DFT results

1. Al3 As5 In5 P3 (Pm, no. 6): GW (G0W0 from PBE) theoretical width of the largest electronic gap close to EF 1.390 eV, theoretical E_LUMO − E_HOMO 1.390 eV
2. In2Si2O7 (Fd-3m), Re substituting for In, 1 in 8: r2SCAN+rVV10 theoretical width of the largest electronic gap close to EF 2.277 eV, theoretical E_LUMO − E_HOMO 0.410 eV
3. Se6 Te1 Zn7 (Imm2, no. 44), neutral V_Se defect (site 2 of 3), 28-atom host supercell: HISS+SOC theoretical width of the largest electronic gap close to EF 1.918 eV, theoretical E_LUMO − E_HOMO 1.918 eV
4. In2 S1 Se2 (I4_1md, no. 109): HSE06 theoretical width of the largest electronic gap close to EF 2.337 eV, theoretical E_LUMO − E_HOMO 2.337 eV
5. zinc-blende MgSe (F-43m, no. 216), Rh_Mg defect, x_Rh = 12.5%: DD-RSH-CAM theoretical width of the largest electronic gap close to EF 3.140 eV, theoretical E_LUMO − E_HOMO 3.140 eV, net μ_spin per cell 3 μB, highest spin moment of any atom 2.186 μB; vs measured: undoped MgSe (zinc blende, F-43m): band gap = 4.05 eV (300 K)
6. CuInGeO4 (Cc), Ga substituting for Ge, 1 in 4: B3LYP (remark: doubtful: the run may have ended in a false, metastable or unconverged electronic or spin state) theoretical width of the largest electronic gap close to EF 0.220 eV, theoretical E_LUMO − E_HOMO 0.000 eV, highest spin moment of any atom 0.442 μB
7. Cu3 Fr1 S2 (P-3m1, no. 164), neutral Cu_i defect, 36-atom host supercell: DSH theoretical width of the largest electronic gap close to EF 2.026 eV, net μ_spin per cell 1 μB, highest spin moment of any atom 0.180 μB
8. hexagonal diamond Si (P63/mmc), Cd substituting for Si, 1 in 48: TASK (remark: doubtful: the moment doesn't fit the electron count, so bands are partly filled on this k-mesh) theoretical width of the largest electronic gap close to EF 0.518 eV, theoretical E_LUMO − E_HOMO 0.000 eV; vs measured: undoped Si (4-layer polytype, P63/mmc): band gap = 1.2 eV (optical transmission)
9. Y3ScO6 (R-3), In substituting for Sc (site 1 of 2), 1 in 4: DSH theoretical width of the largest electronic gap close to EF 7.264 eV, theoretical E_LUMO − E_HOMO 7.264 eV
10. ilmenite-type CaSnO3, Sc_Sn defect, x_Sc = 12.5%: r2SCAN theoretical width of the largest electronic gap close to EF 3.799 eV, theoretical E_LUMO − E_HOMO 0.000 eV; vs measured: undoped CaSnO3 (R-3): band gap = 4.4 eV (powder, optical absorption)
11. Ba3 O8 P2 (R-3m, no. 166): r2SCAN theoretical width of the largest electronic gap close to EF 5.937 eV, theoretical E_LUMO − E_HOMO 5.937 eV
12. Ga8 N7 P1 (Cm, no. 8): HSE06 theoretical width of the largest electronic gap close to EF 1.848 eV, theoretical E_LUMO − E_HOMO 1.848 eV
13. Bi3TaO7 (C2221): HSE06 theoretical width of the largest electronic gap close to EF 3.408 eV, theoretical E_LUMO − E_HOMO 3.408 eV
14. Cd5 Mg3 Te8 (Pm, no. 6): r2SCAN theoretical width of the largest electronic gap close to EF 1.680 eV, theoretical E_LUMO − E_HOMO 1.680 eV
15. Al6 As6 Ga1 P1 (R3m, no. 160): r2SCAN theoretical width of the largest electronic gap close to EF 1.739 eV, theoretical E_LUMO − E_HOMO 1.739 eV
16. InSbSe3, neutral Se vacancy (next to 3 In and 3 Sb) in a sheet, 20-atom cell: HSE06 theoretical width of the largest electronic gap close to EF 0.951 eV, theoretical E_LUMO − E_HOMO 0.951 eV